First-principles data

Calculations on Co6ZrSiGe5 (P6mm) (-3% biaxial strain in the (0001) plane) with LAK (remark: doubtful: the average over energy may be far from the value at the Fermi level itself, and can even change the other way) yield a D(E) averaged from about 0.4 eV below to about 0.4 eV above EF of 0.541 states/eV per atom.
Calculations on Hf2SnSiO8 (I-4m2) with SevenNet-l3i5 (machine-learned potential) yield an elastic modulus C44 of 46.79 GPa, a polycrystalline Poisson's ratio ν (Hill average) of 0.345, a polycrystalline longitudinal sound velocity of 6.314 km s⁻¹, a transverse elastic wave velocity in the polycrystal of 3.075 km s⁻¹ and an elastic-constant Debye temperature TD of 446.8 K.
Calculations on chalcopyrite magnesium silicon phosphide (I-42d) with revPBE (remark: doubtful: it includes the strain energy of another functional's geometry) yield a relative total energy (Pna21 phase taken as zero) of -0.500 meV/atom.
Calculations on SrRuO3 (Cmcm) (at 5 GPa) with r2SCAN+rVV10 yield a density of states at the Fermi energy of 0.368 states/eV per atom.
Calculations on SnSiO4 (Cmmm) (+2.4% biaxial strain in the (010) plane) with MACE-MPA-0 (machine-learned potential) yield a strain energy Es of 23.22 meV/atom and a mean in-plane stress (negative in compression) of 14.41 GPa.
Calculations on SnGe13 (Cm) with PBE0 yield a calculated Eg of 0.3 eV.
With MACE-MPA-0 (machine-learned potential), we obtain for In3AlGaP5 (Cm) a softest optical mode frequency at q = 0 (negative if unstable) of 62.12 cm⁻¹.
Calculations on Sr2TiRuO6 (I4/m) (using the Sr2ZrRuO6 cell parameters) with GGA-PBE yield a D(E) averaged from about 0.2 eV below to about 0.2 eV above EF of 0.257 states/eV per atom, a spin polarization near the Fermi level of -90.38 % and a largest local magnetic moment (spin contribution) of 1.385 μB.
With GGA-PBE, we obtain for ReO3-type tungstic oxide (under uniaxial strain of -3% in the [110] direction) (remark: doubtful) a CBM effective mass of 0.24 mₑ. When unstrained WO3 (P21/c) is measured, the electron mass is 0.9 m_e (298 K, approximate value).
With LDA, we obtain for Hf2Ta3C5 (R-3m) (remark: doubtful: it includes the strain energy of another functional's geometry) a formation energy of -0.9 eV per atom.
Calculations on Zn2SSe (R-3m) with SevenNet-0 (machine-learned potential) yield a mean atomic volume of 18 Å³ per atom.
Calculations on Mo4S7Se (Pm) with GLLB-SC yield a calculated minimum direct band gap of 1.693 eV.
With GGA-PBEsol, we obtain for TaW4Nb3 (Cmmm) ([001], [010] shear strain component = +4.5%) a calculated Eg of 0.0 eV.
Calculations on MgGeN2 (P3m1) (+2.25% shear strain between [1-100] and [0001]) with HSE yield a calculated Eg of 1.4 eV. When MgGeN2 (Pna21) is measured, the band gap is 4.28 eV (film, optical transmittance).
With GGA-PBEsol, we obtain for Pb4Mg4S7Se (Cm) ((100) biaxial strain, ε = +1%) a maximum distance from Mg to its first-shell neighbors of 2.636 Å and a strain perpendicular to the (100) plane of -1.026 %.
Calculations on MnFePt6 (P4/mmm) with PET-OMat-S (machine-learned potential) yield a softest optical mode frequency at q = 0 (negative if unstable) of 75.82 cm⁻¹.